Q: What does r2SCAN+rVV10 give for Sn2As2Se5(0001) surface (P-3m1)?
A: The surface energy per unit area is 0.17 J m⁻².

Q: What does r²SCAN give for the lanthanum mercury oxide La3HgO2 (Immm)?
A: The bulk modulus is 83 GPa.

Task: estimate the HSE result for chalcopyrite AgGaSe2.
Answer: theoretical band gap 1.44 eV
Experimentally, it has a band gap of 1.82 eV (chalcopyrite).

Q: What does r²SCAN give for HfAsTe (Immm)?
A: The heat of formation is -0.90 eV atom⁻¹.

Task: estimate the RPBE result for the (100) surface of PtSe4 (P21/c).
Answer: RPBE-calculated adsorption energy E_ads for OH 1.48 eV, RPBE-calculated adsorption energy E_ads for OOH 4.83 eV and E_ads(OH) − E_ads(OOH) (RPBE) -3.345 eV

Task: estimate the r²SCAN result for the Mg-Pd-Cd compound Mg2PdCd2 (I4/mmm).
Answer: density ρ 6.54 g cm⁻³, formation energy with respect to competing phases 116 meV/atom, E_coh per atom 2.17 eV atom⁻¹ and DOS at the Fermi level 0.34 per eV per atom

Task: estimate the r2SCAN+U result for the copper manganese tin oxide Cu8Mn7SnO16 (P-1).
Answer: heat of formation -1.47 eV atom⁻¹

Q: What does r²SCAN give for interstitial F in Fe2Pd (Fd-3m) (remark: sensitive to the k-mesh)?
A: The binding energy of an extra fluorine atom to the host lattice is -0.06 eV.

Task: estimate the r2SCAN+rVV10 result for CdPbSbAs (Cc).
Answer: heat of formation 0.02 eV atom⁻¹

Task: estimate the r²SCAN result for the barium bismuth oxide Ba4Bi2O (I4mm).
Answer: magnetic moment per atom 0.00 Bohr magnetons per atom

Task: estimate the r²SCAN result for the Ca-Zn compound CaZn11 (I41/amd).
Answer: bulk modulus 85 GPa

Task: estimate the r2SCAN+U+rVV10 result for the zirconium tungsten oxide Zr2WO6 (C2/m).
Answer: maximum atomic magnetic moment μ_max 0.96 Bohr magnetons, spontaneous magnetization 0.00 T and lowest energy among non-FM spin configurations, referenced to FM -5 meV per magnetic atom

Task: estimate the r²SCAN result for the (010) surface of Sn3GeO8 (Immm).
Answer: surface energy per unit area 1.23 J m⁻²

Q: What does r²SCAN give for Ba3IrAu (P21/m) (remark: the magnetic order is undecided)?
A: The magnetic moment per atom is 0.05 Bohr magnetons per atom.

Task: estimate the r²SCAN result for the (001) surface of NaSr2O (Cmme).
Answer: surface energy per unit area 0.30 J m⁻²

Task: estimate the HSE result for Zr2N2S (P-3m1).
Answer: theoretical band gap 1.42 eV
Measurements on Zr2N2S (P63/mmc) find an optical gap of 2.9 eV (film, nanostructure, 99 nm, ellipsometry).